Simulation summary

HSE predicts that La3Cu3BiSb3 (space group R3m) has a calculated E_gap of 0.00 eV.

HSE gives orthorhombic HgAs₄ (space group P2₁2₁2₁) a calculated E_gap of 1.12 eV.

As measured, Li2O (Fm-3m) has an optical gap of 6.6 eV (optical absorption). HSE gives antifluorite Li₂O a calculated E_gap of 6.64 eV.

DD-r2SCANH with spin-orbit coupling gives Cs3KRe2N6 (space group Cmc21) a calculated E_gap of 3.24 eV.

HSE predicts that SrPb2BiAuS5 (space group Cm) has a calculated E_gap of 1.62 eV.

HSE gives CaNb2O6 (space group Pnma) a calculated E_gap of 4.65 eV.

HSE06 with spin-orbit coupling gives monoclinic Tl₄O₃ (space group P2₁/m) a calculated E_gap of 1.48 eV.

HSE predicts that Zn2InPS2 (space group Imm2) has a calculated E_gap of 2.27 eV.

r²SCAN gives Be4Sb2SiTe3 (space group I-4m2) a calculated E_gap of 1.31 eV.

vdW-DF3-opt2 predicts that rhombohedral CsKCl (space group R3m) has a calculated E_gap of 0.00 eV.

HSE predicts that monoclinic Al₃₂O₄₇ (space group C2) has a calculated E_gap of 5.33 eV.

HSE predicts that monoclinic TaNbSiTe₄ (space group P2₁) has a calculated E_gap of 0.31 eV.